formula, space group, system, method, remark, result, measured
Au2PbS3, Cc, +0.5% uniaxial strain along [010], PET-OMat-S (machine-learned potential), doubtful, "energy relative to the unstrained cell 0.024 meV/atom; uniaxial stress, positive in tension 0.044 GPa", -
In8N5P3, P3m1, -, PET-OMat-S (machine-learned potential), -, formation energy 0.07 eV/atom, -
Sr2OCl2, Cmmm, -, r2SCAN, -, calculated smallest direct gap 4.229 eV, -
CuTlSe2, I-42d, +0.75% biaxial strain in the (001) plane, MACE-MPA-0 (machine-learned potential), -, "energy relative to the unstrained cell 0.360 meV/atom; mean in-plane stress, positive in tension 0.291 GPa", -
Ge2Th, "I41/amd, #141", "-2.25% (001) biaxial strain, out-of-plane dimension fixed", PBEsol, -, "density of states within about 0.2 eV of the Fermi level 0.506 states/eV per atom; energy relative to the unstrained cell 16.15 meV/atom; mean in-plane stress, positive in tension -5.586 GPa", -
ordered Ga0.5Sc0.5N, "P3m1, #156", -, PBEsol, without LO-TO splitting, highest zone-center phonon frequency 617 cm-1, -
CoIrW, "Imma, #74", -, AM05, doubtful: it includes the strain energy of another functional's geometry, formation energy 0.05 eV/atom, -
In2GaAl2As5, R3m, -1% biaxial strain in the (11-20) plane, PBEsol, -, "energy relative to the unstrained cell 2.069 meV/atom; mean in-plane stress, positive in tension -1.303 GPa", -
ordered Mg0.5Cd0.5F2, "Cmmm, #65", +3% (010) biaxial strain, PET-OMAD-S (machine-learned potential), -, "energy relative to the unstrained cell 16.28 meV/atom; mean in-plane stress, positive in tension 6.224 GPa", -
Ga2Y, "P6/mmm, #191", "uniaxial ε_[0001] = +3%, ε_⊥ = 0", MACE-MPA-0 (machine-learned potential), -, lowest optical phonon at the zone centre (negative if imaginary) 27.06 cm⁻¹, -
In3Y, "Pm-3m, #221", pressure: 10 GPa, PBEsol, without LO-TO splitting, highest zone-center phonon frequency 207 cm-1, -
Cd2Zn2TeSe3, Fmm2, -, PET-OMat-S (machine-learned potential), without LO-TO splitting, highest zone-center phonon frequency 187 cm-1, -
S8Se2Sn4Zr, "P3m1, #156", -, r2SCAN+rVV10, -, mean electron effective mass 0.59 m_e, -
AuBi4, "Ccce, #68", -, PBEsol, -, density of states within about 0.2 eV of the Fermi level 0.390 states/eV per atom, -
TiTaAl2, P3m1, -1.2% biaxial strain in the (0001) plane, PBE, -, "energy relative to the unstrained cell 4.438 meV/atom; mean in-plane stress, positive in tension -3.172 GPa", -
tetragonal rutile O2V, -, pressure: 6 GPa, PET-OMat-S (machine-learned potential), doubtful: it relaxed to a cell whose proportions differ from the given one's by over 8%, volume 10.0 Å³/atom, O2V (P42/mnm) at ambient pressure: volume = 9.77 Å³/atom (diffraction)
AgCl2Li, "R-3m, #166", -, SevenNet-0 (machine-learned potential), -, formation energy -1.17 eV/atom, -
omega-phase Ti, -, -, rev-vdW-DF2, -, lowest optical phonon at the zone centre (negative if imaginary) 125.2 cm⁻¹, -
CO6Pb2, "C2, #5", -, MACE-MPA-0+D3(BJ) (machine-learned potential), -, volume 12.2 Å³/atom, -
Al2C3Ti5 MAX phase, -, -2% (0001) biaxial strain, PBE, -, volume 12.9 Å³/atom, -
AuCuPd4Sn2, "Amm2, #38", -, PBEsol, -, formation energy -0.38 eV/atom, -
wurtzite BeO, P63mc, "+2.4% biaxial strain in the (10-10) plane, other dimensions held", HSE06, -, calculated band gap 8.92 eV, "unstrained BeO (wurtzite, P63mc): band gap = 10.6 eV"
Hf4ZrSe10, -, "sheet, +2.4% biaxial strain in its plane", PBEsol, -, "energy relative to the unstrained cell 11.39 meV/atom; mean in-plane stress, positive in tension 1.860 N/m", -
ordered InAl0.5Ga0.5MgO4, "Pm, #6", under uniaxial strain of +1% in the [001] direction, PBE, -, volume 11.8 Å³/atom, -